Calculated properties

At the DFT-r2SCAN level, ordered Sn0.5Ge0.25Si0.25 in P2/m, no. 10 shows a calculated band gap of 0.5 eV.

According to DFT-r2SCAN, Pd2Co3V in C2/m, no. 12 has an E_f of 0.0 eV atom⁻¹.

At the DFT-HSE06 level, Ag2CdSiS4 in I-42m shows a calculated band gap of 2.1 eV. As measured, Ag2CdSiS4 (Pmn21) has a band gap of 2.56 eV (powder, diffuse reflectance).

According to DFT-r2SCAN, Ni2Mg5CaO8 in I4/mmm, no. 139 has a bulk modulus of 168 GPa.